1. WCoPt2 intermetallic (I4/mmm): revTPSS atomic volume 13.9 A^3/atom
2. YScZrO5 (yttrium scandium zirconium oxide) (P2_1/c): r2SCAN atomic volume 12.6 A^3/atom
3. PdMoO4 (palladium molybdenum oxide) (Pc): r2SCAN atomic volume 11.2 A^3/atom
4. Ni5S8 (nickel sulfide) (R-3m): r²SCAN+rVV10 atomic volume 15.2 A^3/atom
5. FeNi2Ge2 (iron nickel germanide) (Cm): r2SCAN atomic volume 13.3 A^3/atom
6. Mn3Pd5 intermetallic (Cmmm): r2SCAN atomic volume 14.8 A^3/atom
7. PdSiS3 (Cmmm): rev-vdW-DF2 atomic volume 20.9 A^3/atom
8. CeVO4 (cerium vanadium oxide) (P2/c): r2SCAN atomic volume 12.0 A^3/atom [observed: CeVO4 (I41/amd): volume 14.73 Å³/atom (diffraction)]
9. Ba3Y2P4 (barium yttrium phosphide) (P2_1/m): r2SCAN atomic volume 30.1 A^3/atom
10. Mn4CN (I-4m2): r²SCAN+rVV10 atomic volume 11.4 A^3/atom
11. Li2RuNbO6 (lithium ruthenium niobium oxide) (R3): r2SCAN atomic volume 10.2 A^3/atom
12. Nb3Mn3Si2B (P-62m): r2SCAN atomic volume 13.4 A^3/atom